First-principles data

Formula  Symmetry  System  Theory  Remark  Result  measured
HfPtAl  No. 194  -  SevenNet-0 (machine-learned potential)  -  shear modulus (Hill average) 31.21 GPa; Young's modulus (Hill average) 87.87 GPa; elastic constant C11 244.7 GPa; elastic constant C12 179.9 GPa; elastic constant C13 132.4 GPa; elastic constant C33 150.3 GPa  -
SrIrZn  P-6m2  -  MS2  -  volume 22.6 Å³ per atom  -
In2GaAlO6  No. 187  pressure: 5 GPa  HSE06  -  calculated band gap 3.72 eV  -
montroydite (HgO)  No. 62  shear strain of +1.12% between the [100] and [001] directions  HSE06+D3  doubtful: two programs disagree under rVV10  calculated band gap 2.59 eV  unstrained HgO (Pnma): band gap 1.9 eV (powder)
Cd2Mg3S2Te3  No. 160  -1% (0001) biaxial strain  rSCAN  -  volume 29.6 Å³ per atom  -
IrIn6  No. 123  -2% (001) biaxial strain  PBEsol  -  density of states within about 0.2 eV of the Fermi level 0.491 states/eV per atom; mean in-plane stress, positive in tension -1.308 GPa  -
SrCu2O2  I41/amd  -  rigid-ion Morse (force field)  doubtful: it relaxed to a cell whose proportions differ from the given one's by over 8%  volume 13.7 Å³ per atom  -
NaCa4B3N6  No. 229  -  r²SCAN  -  density 2.635 g/cm³; mean distance to the nearest neighbour 1.761 Å; lattice constant a 7.229 Å; mean distance from the Ca site to its 6 nearest neighbours 2.600 Å  -
BaSeO3  No. 11  -  r²SCAN  -  volume 17.5 Å³ per atom  -
Zr2Sn2PtS10  No. 164  -  rSCAN  doubtful: it includes the strain energy of another functional's geometry  energy of formation -1.01 eV per atom  -
Ta5Cr  No. 123  -  PBEsol  -  bulk modulus 212 GPa  -
Cs2Sn2Cl5I  No. 38  -2% (001) biaxial strain  r²SCAN  without LO-TO splitting  top optical phonon 249 cm⁻¹  -
MgCd3Zn2Se6  No. 156  -  PBEsol  -  hole mass (harmonic mean over directions) 0.274 m_e; shear modulus (Hill average) 17.31 GPa; Young's modulus (Hill average) 46.89 GPa; elastic constant C11 76.10 GPa; elastic constant C12 42.86 GPa  -
CaMnCr4Se8  No. 216  -0.5% strain applied along the [111] axis  HISS  -  calculated band gap 1.61 eV  -
In2Ge2ScGaSe6  No. 5  -  HSE06  -  lowest optical phonon at the zone centre (negative if imaginary) -104.2 cm⁻¹  -
La4Ti4SiGeO18  No. 8  -  HSE06  -  mean distance from Si to its 4 nearest neighbours 1.623 Å; mean distance from Ge to its 4 nearest neighbours 1.739 Å  -
AlPOTe3  No. 1  -  PBEsol  doubtful  mean electronic relative permittivity 10.31; long-wavelength refractive index (mean over directions) 3.211  -
wolframite-type MgMoO4  -  -  PBEsol  -  bulk modulus 137 GPa  -
GeMo2SiSb2  P-4m2  -  PBEsol  -  volume 17.5 Å³ per atom  -
Ti2Mo2S5Te3  P3m1  +0.75% uniaxial strain along [1-100]  r2SCAN+D3(BJ)-ATM  -  density of states within about 0.4 eV of the Fermi level 0.392 states/eV per atom; energy relative to the unstrained cell 0.274 meV/atom; uniaxial stress, positive in tension 0.688 GPa  -
InHCl  No. 71  -  DSH  -  calculated band gap 4.21 eV  -
MgScInGa  Pmmm  -  PBEsol  without LO-TO splitting  top optical phonon 284 cm⁻¹  -
Mg3Cd2O5  C2/m  -  r²SCAN  -  lowest optical phonon at the zone centre (negative if imaginary) 122.8 cm⁻¹; mean lattice thermal conductivity at 300 K 6.028 W/(m K); mean lattice thermal conductivity at 300 K with a single isotope of each element 6.101 W/(m K)  -
Zr2Sn  I4/mmm  -  PET-OMAD-S (machine-learned potential)  without LO-TO splitting  top optical phonon 188 cm⁻¹  -
wurtzite CdTe  -  -0.5% strain applied along the [0001] axis  LDA  -  volume 32.9 Å³ per atom  unstrained CdTe (F-43m): volume 34.01 Å³/atom (diffraction)
Na2SnGeBr6  No. 146  -  PBEsol  -  calculated smallest direct gap 1.692 eV  -
NaSrAlF6  No. 149  -  r²SCAN  doubtful: two programs disagree under PBEsol; without LO-TO splitting  top optical phonon 566 cm⁻¹  -
BaMgSi3  I-4m2  -  r²SCAN  -  calculated band gap 0.00 eV  -
Ga5P2As2Sb  No. 160  +1% (10-10) biaxial strain  PET-OMAD-S (machine-learned potential)  -  lowest optical phonon at the zone centre (negative if imaginary) 37.85 cm⁻¹  -
Sr2CuI6  No. 12  -  r2SCAN+rVV10  without LO-TO splitting  top optical phonon 221 cm⁻¹  -
Y4Ir2AgAuC2  I4/mmm  -  HSE06  -  energy of formation -0.74 eV per atom  -
Ti2WSi6  No. 21  -  r²SCAN  -  lowest optical phonon at the zone centre (negative if imaginary) 126.1 cm⁻¹  -